Computed values

In the lab, unstrained AuTi (orthorhombic Pmma) shows an ordered moment of 0.15 μB (for Ti, neutron diffraction). Within DFT-PBEsol, B19 AuTi (-1.5% uniaxial strain along [010]) is found to have an electronic density of states near the Fermi level (within about 0.2 eV) of 0.975 states/eV per atom, a ⟨v_F⟩ of 3.224 10⁵ m/s, a spin polarisation of the electronic states near the Fermi level of 7.09 %, a largest on-site spin moment of 0.383 μB, an energy relative to the unstrained structure of 0.902 meV per atom and a longitudinal stress in uniaxial tension (+) or compression (−) of -0.946 GPa.